Calculated properties

Hf2Zr2CN3 (Imm2) was studied in PET-OMAD-S (machine-learned potential), where its minimum optical phonon frequency ω_min at the Γ point (imaginary modes negative) equals 146.6 cm⁻¹.
MoSeTe (P-6m2) was studied in DFT-r2SCAN (remark: doubtful: it includes the strain energy of another functional's geometry), where its heat of formation equals -0.49 eV per atom.
GeSi2O6 (C2) (+1.6% biaxial strain parallel to (001)) was studied in DFT-PBE, where its distance from germanium to the furthest atom in its first coordination sphere equals 1.755 angstrom and its strain along the (001) plane normal equals -0.622 %.
Mn3Fe9Co4 (Pmmm) (uniaxial strain ∥ [001]: -1.5%) was studied in DFT-PBE, where its distance from cobalt to the furthest atom in its first coordination sphere equals 2.458 angstrom and its mean ε_trans equals 0.549 %.
Within DFT-PBEsol, PtPdSi (F-43m) (+3% biaxial strain parallel to (001)) is found to have a ρ of 11.70 g/cm3, a mean NN distance of 2.478 angstrom, a shortest Pd nearest-neighbour distance of 2.478 angstrom, a distance from palladium to the furthest atom in its first coordination sphere of 2.478 angstrom and a strain along the (001) plane normal of -2.926 %.
Within BLYP, MgLa2Ge2 (P4/mbm) is found to have a density of states N(E) averaged over approximately E_F ± 0.2 eV of 0.363 states/eV per atom.
Within DFT-HSE06, GeSi11 (Pmm2) (+3% strain along the [010] axis, no transverse cell relaxation) is found to have a theoretical smallest direct gap of 0.970 eV.
Within DFT-PBEsol, ordered IrNi3Ge0.5Si1.5 (Pm) is found to have a volume per atom of 11.6 Å^3/atom.
ordered Ba0.5Sr0.5TiO3 (I4mm) (uniaxial strain ∥ [100]: +1.5%) was studied in DFT-PBEsol (remark: without LO-TO splitting), where its maximum zone-center phonon frequency (no LO-TO splitting) equals 782 cm⁻¹.
A 2D slab of ordered Hf0.5Zr0.5Se2 was studied in DFT-r2SCAN, where its hole effective mass (harmonic mean over directions) equals 0.199 m_e.
rocksalt SnTe (Fm-3m) was studied in DFT (LDA), where its bulk modulus B equals 52 GPa. Experimentally, SnTe (Fm-3m) has a bulk modulus of 42 GPa (rock-salt).
Within DFT-PBE, ordered GaP0.5Sb0.5 (P-4m2) (+1.2% biaxial strain parallel to (001)) is found to have a strain energy E_s of 1.913 meV per atom and a mean in-plane stress σ_∥ (positive = tensile) of 1.124 GPa.
Within PET-MAD-S 1.6 (machine-learned potential), tetragonal HfO2 (-1.2% biaxial strain parallel to (100)) (remark: without LO-TO splitting) is found to have a maximum zone-center phonon frequency (no LO-TO splitting) of 692 cm⁻¹. As measured, unstrained HfO2 (P21/c) has a highest zone-centre phonon of 773 cm⁻¹ (Raman scattering).
Hf2Mo2CN (Cmmm) was studied in DFT-PBE, where its density of states N(E) averaged over approximately E_F ± 0.2 eV equals 0.595 states/eV per atom.
Within DFT-PBE, RuCrCN (R3m) (at 5 GPa) is found to have a density of states N(E) averaged over approximately E_F ± 0.2 eV of 0.775 states/eV per atom, a mean Fermi speed of 1.720 10⁵ m/s, a spin polarization near the Fermi level of 48.71 % and a highest spin magnetic moment among all atomic sites of 1.926 Bohr magnetons.
rutile VO2 was studied in DFT-PBEsol (remark: doubtful), where its volume per atom equals 9.6 Å^3/atom. Measurements on it find a volume of 9.77 Å³/atom (diffraction).
CrB-type CaSi (at 4 GPa) was studied in DFT-PBEsol, where its unit cell dimension a equals 4.374 angstrom, its lattice parameter b equals 10.43 angstrom, its lattice parameter c equals 3.801 angstrom, its ρ equals 2.610 g/cm3, its mean NN distance equals 2.693 angstrom and its shortest Si nearest-neighbour distance equals 2.396 angstrom. As measured, CaSi (Cmcm) has a = 4.59, b = 10.795, c = 3.91 Å (diffraction, on the paper's own axes). As measured, CaSi (Cmcm) at ambient pressure has a density of 2.386 g/cm³ (X-ray).
Within rVV10, MoReS4 (P-6m2) is found to have a density of states N(E) averaged over approximately E_F ± 0.2 eV of 0.663 states/eV per atom.
Ca4IBr7 (Cm) was studied in DFT-r2SCAN, where its volume per atom equals 34.1 Å^3/atom.
CrFeCl4 (Cm) (-1.2% biaxial strain parallel to (001)) was studied in rev-vdW-DF2, where its distance from iron to the furthest atom in its first coordination sphere equals 2.487 angstrom and its strain along the (001) plane normal equals 0.873 %.
Within DFT-PBE, willemite-II Si3N4 (I-43d) (-1.5% uniaxial strain along [001]) is found to have a strain energy E_s of 1.658 meV per atom and a uniaxial stress σ (positive in tension) of -3.601 GPa.
Within revPBE, MgHgZnO3 (P3m1) is found to have an elastic constant C44 of 22.54 GPa.
Within DFT (LDA), ZrSiTe (P4/nmm) (+1% biaxial strain in the (100) plane) (remark: without LO-TO splitting) is found to have a maximum zone-center phonon frequency (no LO-TO splitting) of 337 cm⁻¹.
Within DFT-PBE, LaScO3 (P3m1) is found to have a volume per atom of 14.1 Å^3/atom. As measured, LaScO3 (Pnma) has a volume of 13.31 Å³/atom (diffraction).
Within SevenNet-l3i5 (machine-learned potential), PbTaCSn (P3m1) is found to have a volume per atom of 21.2 Å^3/atom.
RuCuAl (F-43m) (ε_biax = +3% in the (111) plane, all other strains zero) was studied in vdW-DF2 (remark: without LO-TO splitting), where its maximum zone-center phonon frequency (no LO-TO splitting) equals 219 cm⁻¹.
marcasite RuP2 (+3% strain along the [100] axis, no transverse cell relaxation) was studied in DFT-PBEsol, where its hole effective mass (harmonic mean over directions) equals 0.246 m_e, its strain energy E_s equals 15.16 meV per atom and its uniaxial stress σ (positive in tension) equals 11.44 GPa.
Within DFT-PBE, ordered Sn0.8Ge0.2S0.2Te0.8 (R3m) (ε_biax = +3% in the (11-20) plane, all other strains zero) is found to have a mean NN distance of 2.983 angstrom, a shortest S nearest-neighbour distance of 2.825 angstrom and a distance from sulfur to the furthest atom in its first coordination sphere of 3.377 angstrom.
ordered Cd0.75Zn0.25Te (P-43m) was studied in SevenNet-0 (machine-learned potential), where its longitudinal sound speed in the polycrystalline material equals 3.003 km s⁻¹, its S-wave velocity of the polycrystalline material equals 1.390 km s⁻¹ and its Debye temperature Θ_D from the average sound velocity equals 143.1 K.
zincblende GaBi (-1% biaxial strain parallel to (110)) was studied in DFT-PBE, where its volume per atom equals 33.2 Å^3/atom.
In2Ga2N3As (P3m1) (at 2 GPa) was studied in GFN1-xTB (tight binding), where its volume per atom equals 15.9 Å^3/atom.
Ba3Ti2NbO9 (Cmmm) was studied in RPBE, where its volume per atom equals 13.8 Å^3/atom.